Zr3Pd2NiAl3 in P-62m, +0.5% [11-20] uniaxial strain | TPSS | density of states within about 0.2 eV of the Fermi energy 0.486 states/eV per atom
La2BiAs in P4/mmm, at 2 GPa | SCAN+rVV10 | density of states within about 0.2 eV of the Fermi energy 0.087 states/eV per atom
NiAgSn6 in R-3 | r2SCAN | density of states within about 0.2 eV of the Fermi energy 0.424 states/eV per atom
C26H12Te8 in P-1 | vdW-DF-cx | theoretical lowest direct bandgap 1.250 eV
Kr in Im-3m | HSE06+D3 | calculated density 2.465 g/cm^3 | avg. NN distance r_NN 4.186 Å | cell length a 4.833 Å | avg. NN distance at the Kr site (8 neighbors) 4.186 Å [measured: Kr (solid, Fm-3m): density 2.8 g/cm³ (solid)]
PdTeO3 in P21/m, -1% biaxial strain in the (001) plane | r²SCAN+rVV10 | cell length a 3.845 Å | cell length b 6.175 Å | c-axis lattice parameter 6.447 Å | calculated density 6.289 g/cm^3 | avg. NN distance r_NN 1.931 Å | distance from tellurium to the closest atom in its first coordination shell 1.892 Å
Cu2SO3 in P21/c | PBEsol | average electron effective mass 1.70 m0
CsCl-type ThBi | r²SCAN-L (remark: doubtful: it includes the strain energy of another functional's geometry) | energy relative to the ordered R-3m structure -327.1 meV per atom
Cd2Hg4S3Se3 in P3m1 | r2SCAN | heat of formation -0.39 eV per atom
Sr2CrNbO6 in Fm-3m, spins alternating (001) planes | PBEsol | theoretical energy gap 0.40 eV [measured: Sr2CrNbO6 (Fm-3m): band gap 2.36 eV (diffuse reflectance)]
MnFe3PdCo5 in Pmm2 | LDA (remark: doubtful) | density of states within about 0.2 eV of the Fermi energy 1.578 states/eV per atom | spin polarization near E_F -8.40 % | highest spin magnetic moment among all atomic sites 2.292 μB
Hf2Ir2Co2InGa in P-4m2, +1% (001) biaxial strain | r2SCAN | cell length a 4.619 Å | c-axis lattice parameter 5.883 Å | calculated density 13.81 g/cm^3 | avg. NN distance r_NN 2.707 Å | distance from iridium to the closest atom in its first coordination shell 2.724 Å | first-shell Ir bond distance (max.) 3.269 Å
guanajuatite (Bi2Se3) | r²SCAN0 | theoretical energy gap 2.36 eV [measured: Bi2Se3 (R-3m): band gap 0.29 eV]
Ag2HfCl6 in R-3 | HSE06+D3(BJ) | cell volume per atom 23.6 Å^3/atom
Mg2Pt9Ir in P4/mmm | vdW-DF2 (remark: doubtful) | magnetic moment per atom 0.00 μB per atom
Si3C2Ge in Cm, -0.75% (001) biaxial strain | PBEsol | cell volume per atom 13.0 Å^3/atom
CoTeBr in P3m1, fixed RhTeBr cell | rev-vdW-DF2 | bulk modulus B 20 GPa
Cu2HgPbSeTe3 in Cm | SevenNet-0 (machine-learned potential) | lowest q = 0 optical phonon frequency ν_opt (minus sign if imaginary) 25.26 1/cm
Mg3Zn3S4Se2 in P3m1 | PBEsol | theoretical lowest direct bandgap 1.922 eV
BaTiO3 in Pm-3m, at 12 GPa | r2SCAN | arithmetic mean of the Voigt and Reuss shear moduli 140.6 GPa | isotropic Young's modulus in the Voigt–Reuss–Hill (VRH) scheme 350.8 GPa | c11 407.6 GPa | c12 143.9 GPa | c44 146.7 GPa [measured: BaTiO3 (cubic, Pm-3m) at ambient pressure: Young's modulus 120 GPa (ceramic, above Tc), C11 214 GPa, C12 140 GPa, C44 119 GPa; BaTiO3 (tetragonal, P4mm) at ambient pressure: shear modulus 67 GPa (polycrystal, 293 K, isotropic average from single-crystal data)]
MnFeCo2Ge2 in Pmc21 | r2SCAN | density of states within about 0.4 eV of the Fermi energy 0.544 states/eV per atom | spin polarization near E_F -41.81 % | highest spin magnetic moment among all atomic sites 3.401 μB
MnFe2Pt2Pd5 in P4mm | PET-OMat-S (machine-learned potential) | cell volume per atom 14.6 Å^3/atom
SrHOF in P63mc | WC | cell volume per atom 13.0 Å^3/atom
Zn3PbHg2S6 in P1, fixed Zn3CdHg2S6 cell | AM05 | theoretical lowest direct bandgap 1.508 eV
CsCl-type CoSi in Pm-3m, -3% (001) biaxial strain | r²SCAN+SOC | magnetic moment per atom 0.35 μB per atom
cubic Mg2Si, uniaxial ε_[111] = +2.4%, ε_⊥ = 0 | PBEsol | lowest q = 0 optical phonon frequency ν_opt (minus sign if imaginary) 249.7 1/cm
Ca4Cu8PbGeAs6 in I-42m | PET-OMAD-S (machine-learned potential) | bulk modulus B 79 GPa
BaMgAg2V2O8 in P-3 | HSE06 | theoretical energy gap 4.38 eV
TiTa2Cu in P4mm | MS-B86bl | cell volume per atom 16.1 Å^3/atom
InSb in P42/mnm | PBEsol | theoretical energy gap 0.00 eV [measured: InSb (zincblende, F-43m): band gap 0.17 eV (300 K)]
CdI2-type NiO2, +0.8% [1-100] uniaxial strain | LDA (remark: doubtful: it relaxed to a cell whose proportions differ from the given one's by over 8%) | average electron effective mass 0.72 m0
LuScMn4C4 in F222, +2.4% (001) biaxial strain | r2SCAN | first-shell C bond distance (max.) 2.035 Å | out-of-plane strain normal to (001) -2.388 %